Simulation summary

Crystal, Symmetry, Case, measured, Functional, Bulk modulus B0 [GPa]
gallium phosphide, F-43m, fixed InP cell, "unstrained GaP (zinc blende, F-43m): bulk modulus = 87.5 GPa (single crystal, single-crystal XRD in diamond anvil cell)", GFN1-xTB (tight binding), 30